The (11-20) surface of wurtzite SiGe (space group P63mc) (3.9 Å film, hydrogen-capped) was studied in DFT-PBEsol, where its E_vac − E_VBM equals 5.52 eV.
Mg3ZnS4 (space group R-3m) was studied in DFT-PBEsol, where its cell volume per atom equals 17.0 A^3/atom.
Within DFT-PBE, the (101̄1) face of hcp Cu (film 7.9 angstroms in thickness) is found to have an E_vac − EF of 4.62 eV. In experiments on Cu (Fm-3m), the work function is 4.7 eV (approximate value, photoelectric).
Within DFT-PBE, ordered In₀.₄Ga₀.₆P (space group Cm) is found to have a me* of 0.07 m₀.
Within DFT-PBEsol, the (001) surface of Y2HfO5 (space group Cmcm) (16.3 Å film) is found to have a calculated minimum vertical band gap of 3.325 eV.
Within DFT-PBE, stannite GaZn₂CuS₄ is found to have a calculated E_gap of 1.09 eV.
Within DFT-PBEsol, the (100) face of ordered TiGe₀.₅Si₁.₅ (space group C2) (film 4.2 angstroms in thickness) is found to have an E_surf of 1.74 J m⁻².
cadmoselite (CdSe) was studied in HSE06@PBE, where its calculated largest energy gap near the Fermi level equals 1.533 eV and its calculated energy separation between the highest filled and lowest empty states equals 1.533 eV. Experimentally, it has a band gap of 1.75 eV (hexagonal).
WIn₆O₁₂ (space group R3̄) was studied in DFT-PBEsol, where its cell volume per atom equals 12.4 A^3/atom. As measured, WIn6O12 (R-3) has a volume of 12.19 Å³/atom (diffraction).
Within MACE-MPA-0 (machine-learned potential), the (100) face of AlIn₂Sb₃ (space group I4̄m2) (film 6.9 angstroms in thickness) is found to have an E_surf of 0.43 J m⁻².
A P(Se) center in 1T-TiSe₂ (5.56% P substitution) was studied in TPSS, where its near-Fermi-level density of states (DOS, window half-width ≈ 0.4 eV) equals 0.288 states/eV per atom.
A Seᵢ⁰ center in MoWSSe₃ (space group Cm) (24-atom cell, μi = μi(pure element)) was studied in PBE+D3(BJ), where its energy of formation equals 3.22 eV.
Ga₂InPAs₂ (space group P3m1) was studied in DFT-PBEsol, where its cell volume per atom equals 23.6 A^3/atom.
Ti2ZnSi (space group Pmmm) was studied in DFT-PBEsol, where its cell volume per atom equals 14.4 A^3/atom.
ordered W₀.₅Mo₀.₅O₃ (space group Pm) was studied in rVV10, where its calculated minimum vertical band gap equals 2.382 eV.
The (100) face of Ga₅PAs₂Sb₂ (space group Imm2) (film 4.2 angstroms in thickness) was studied in DFT-r2SCAN, where its E_vac − E_VBM equals 5.38 eV.
Within SevenNet-0 (machine-learned potential), Nb3Co4Al5 (space group Pm) is found to have a VRH shear modulus G of 47.60 GPa, a polycrystalline Young's modulus (Hill) of 130.0 GPa and a highest Gamma-point phonon wavenumber of the calculated cell of 361.0 1/cm.
LaOH (space group P4/nmm) was studied in AM05, where its calculated largest energy gap near the Fermi level equals 2.315 eV and its calculated energy separation between the highest filled and lowest empty states equals 2.315 eV.
NiPd (space group R3̄m) was studied in MEAM (force field), where its cell volume per atom equals 13.1 A^3/atom.
Within DFT-PBE, a film with its surfaces parallel to the (001) planes of MoGe₂ (~8 Å thick, outermost Ge replaced by Al) is found to have a near-Fermi-level density of states (DOS, window half-width ≈ 0.2 eV) of 0.846 states/eV per atom.
The (110) surface of AlSb (space group F-43m) (17.5 Å film) was studied in HSEsol, where its electron affinity χ equals 4.09 eV. Measurements on it find an electron affinity of 3.65 eV (single crystal, (110) face, photoelectric threshold minus gap).
The (100) face of B₃As₂Sb (space group Imm2) (film 5.2 angstroms in thickness) was studied in DFT-PBE (remark: doubtful: it includes the strain energy of another functional's geometry), where its E_surf equals 1.33 J m⁻².
Within r2SCAN+rVV10, In2SeS (space group Cm) is found to have a cell volume per atom of 27.8 A^3/atom.
The (112̄0) face of Co₃Ge₂ (space group P6̄m2) (film 7.7 angstroms in thickness) was studied in DFT-PBEsol, where its E_vac − EF equals 4.92 eV.
Within DFT-PBE, TlScRbCsCl₆ (space group F4̄3m) is found to have a me* of 1.66 m₀.
A Ge(Sb) center (site 1 of 2) in Ga₃AsSb₂ (space group P3m1) (+3% biaxial strain in the (0001) plane (cubic {111}), 1 in 8 substituted) was studied in PET-OMAD-S (machine-learned potential), where its substitution energy equals 0.58 eV.
SnCu₂Au (space group Ama2) was studied in PW91 (remark: doubtful: it includes the strain energy of another functional's geometry), where its enthalpy of formation equals 0.04 eV/atom.
Within PBE+D3(BJ), GaCuIBr₃ (space group Cm) is found to have an enthalpy of formation of -0.67 eV/atom.
The (112̄0) face of ordered Sn₀.₂₅Si₀.₇₅ (space group P3m1) (6.0-Å-thick slab passivated with hydrogen) was studied in PET-OMat-S (machine-learned potential), where its surface formation energy with respect to the bulk and H₂ molecules equals 0.051 J m⁻².
The (101̄0) face of Co₂PdSi₆ (space group P3̄m1) (film 9.8 angstroms in thickness) was studied in DFT-PBEsol, where its E_vac − EF equals 5.00 eV.
Within HSE06@PBE, the (010) face of Zn₂BeS₂Te (space group Imm2) (film 7.8 angstroms in thickness) is found to have a calculated E_gap of 2.43 eV.
The (100) face of ordered PtGe₀.₅Si₀.₅ (space group Pmn2₁) (film 7.3 angstroms in thickness) was studied in DFT-PBEsol, where its average nearest-neighbor distance ⟨dNN⟩ equals 2.403 Å, its separation of the film's two opposite outermost atomic planes equals 5.827 Å and its minimum nearest-neighbour distance equals 2.340 Å.